[GGA-PBEsol] Fe3Si [Fm-3m], spins ferromagnetic: net moment = 1.21 μB per atom [experiment: Fe3Si (Fm-3m): saturation moment per atom 1.2 μB (saturation magnetization)]
[SCAN] VNbO₄ [P2₁/m, No. 11], +6.75% shear strain between [001] and [100]: net moment = 0.33 μB per atom
[GGA-PBEsol] MnNi5Ga6 [Immm], +2% biaxial strain in the (001) plane (remark: not the ground state): net moment = 0.18 μB per atom
[MS-PBEl] VMo₂S₄ [C2/m, No. 12]: net moment = 0.39 μB per atom
[DFT-LDA] TaCo₅Zn₄ [P4/mmm, No. 123], on the lattice of TaPd5Zn4: net moment = 0.34 μB per atom
[optB88-vdW] MnGaGe [P4/nmm], +2% biaxial strain in the (001) plane: net moment = 0.54 μB per atom [experiment: unstrained MnGaGe (P4/nmm): saturation moment per atom 0.5533 μB (4.2 K, saturation magnetization)]
[r2SCAN meta-GGA] GdPd₂Si₂ [I4/mmm, No. 139], -4.5% uniaxial strain along [001]: net moment = 1.43 μB per atom
[MN12-SX] Na₆CrFeSi₂C₂O₁₄ [Pm, No. 6], +2.25% shear strain between [010] and [100] (remark: not the ground state): net moment = 0.31 μB per atom
[BEEF-vdW] Rh4Co5Ni [P-6m2], +3% uniaxial strain along [11-20], other dimensions held: net moment = 1.09 μB per atom
[CAM-B3LYP] Rb₂AgHoF₆ [I4/m, No. 87]: net moment = 0.40 μB per atom
[r2SCAN meta-GGA] Mn₂CoPd₉ [P4/mmm, No. 123]: net moment = 1.13 μB per atom
[r2SCAN meta-GGA] InCr4NiSe8 [F-43m], +2.25% uniaxial strain along [001], other dimensions held: net moment = 0.93 μB per atom